Calculated properties

We ran HSE06 on orthorhombic YAuTi2O6 (Pmn21) and found that its calculated bandgap is 2.48 eV. When a trigonal MnFeNi(11-20) slab (P3m1) (film thickness 4.9 Å) is calculated with LDA (remark: doubtful), the calculated bandgap is 0.00 eV. We ran r²SCAN+D3(BJ)-ATM on a trigonal Pd3CuSn4(10-10) slab (P-3m1) (film thickness 7.1 Å) and found that its calculated bandgap is 0.00 eV. We ran PBE on a rhombohedral ordered Zr0.5Ti0.5Ge(11-20) slab (R-3m) (film thickness 3.8 Å) and found that its calculated bandgap is 0.00 eV. We ran HSE06@PBE on orthorhombic Hg2SiO4 (Fddd) and found that its calculated bandgap is 2.90 eV. In experiments on GeBiSbTe4 (trigonal, R-3m), the band gap is 0.2 eV. We ran HSE06 on rhombohedral GeBiSbTe4 (R3m) and found that its calculated bandgap is 0.78 eV. Experimentally, bulk Ga2Se3 (β, Cc) has a band gap of 1.96 eV (300 K, indirect, electroabsorption). We ran GLLB-SC on a hexagonal Ga2Se3(0001) slab (P6122) (film thickness 6.4 Å) and found that its calculated bandgap is 3.08 eV. When tetragonal KAu4Ge2 (I4/mcm) is calculated with WC, the calculated bandgap is 0.00 eV. Experimentally, bulk TaN (ε, hexagonal, P-62m) has a band gap of 0 eV (a metal, no gap). When the (10-10) surface of TaN (P-62m) (16.6 Å film) is calculated with revPBE, the calculated bandgap is 0.00 eV. We ran PBEsol on cubic Ru2FePb (Fm-3m) and found that its calculated bandgap is 0.00 eV. When NbN (phase not stated) is measured, the band gap is 0 eV (a metal, no gap). We ran AM05 on tetragonal NbN (I41md) and found that its calculated bandgap is 0.24 eV. In the lab, InTe (I4/mcm) shows a band gap of 0.22 eV (polycrystal, optical absorption). When rhombohedral InTe (R3m) is calculated with PBE0@PBE, the calculated bandgap is 1.17 eV. When a (11-20)-oriented film of LaCuO2 (thickness ≈ 8 Å) is calculated with HSEsol, the calculated bandgap is 3.56 eV. We ran r2SCAN on orthorhombic CsNaK2Cl4 (Amm2) and found that its calculated bandgap is 4.49 eV. When Ti2NiPtSi2 (P-4m2) is calculated with PBE0, the calculated bandgap is 1.47 eV. When trigonal KTlTiF6 (P3m1) is calculated with LDA, the calculated bandgap is 3.61 eV.